{"compound": "Si3C", "space_group": "No. 160", "method": "SevenNet-l3i5 (machine-learned potential)", "cell volume per atom [Å³/atom]": 14.8}
{"compound": "Y6As2PSb3", "space_group": "C2/m", "method": "HSE06", "density of states within about 0.4 eV of the Fermi energy [states/eV per atom]": 0.104}
{"compound": "AgAlS2", "space_group": "No. 156", "system": "-0.75% biaxial strain in the (11-20) plane", "method": "AM05", "computed min. direct gap [eV]": 2.000, "experimental value": "unstrained AgAlS2 (chalcopyrite, I-42d): band gap = 3.13 eV"}
{"compound": "Na3LuBr6", "space_group": "No. 146", "system": "on the lattice of Na3LuCl6", "method": "HSE06+BSE", "remark": "doubtful", "electron–hole binding energy of the lowest direct excitonic state [eV]": 1.262, "lowest bright exciton energy [eV]": 4.831, "refractive index at 589 nm including excitonic effects": 2.006}
{"compound": "Cd2AlBiO6", "space_group": "No. 146", "method": "r2SCAN", "remark": "doubtful", "directionally averaged hole effective mass (harmonic mean) [m₀]": 2.429}
{"compound": "RhClIBr", "space_group": "No. 5", "method": "MACE-MPA-0+D3(BJ) (machine-learned potential)", "bulk modulus [GPa]": 25}
{"compound": "TaC", "space_group": "No. 63", "method": "PBEsol", "cell volume per atom [Å³/atom]": 12.0, "experimental value": "TaC (Fm-3m): volume = 11.04 Å³/atom (diffraction)"}
{"compound": "Rh3Au", "space_group": "Pm-3m", "method": "r2SCAN", "formation energy [eV/atom]": 0.18}
{"compound": "Cd3ZnTeS3", "space_group": "No. 25", "method": "HSE06", "cell volume per atom [Å³/atom]": 26.2}
{"compound": "MgCdZn2S4", "space_group": "No. 82", "method": "PBEsol", "bulk modulus [GPa]": 68}
{"compound": "HgTe", "space_group": "No. 216", "method": "SG4", "remark": "without LO-TO splitting", "highest phonon wavenumber at q = 0 (without LO–TO splitting) [cm⁻¹]": 110, "experimental value": "HgTe (zinc blende, F-43m): highest zone-centre phonon = 116 cm⁻¹ (film, 1.5 K, resonant Raman scattering)"}
{"compound": "Rh2IrAl3", "space_group": "No. 123", "method": "HSE06", "density of states within about 0.2 eV of the Fermi energy [states/eV per atom]": 0.163}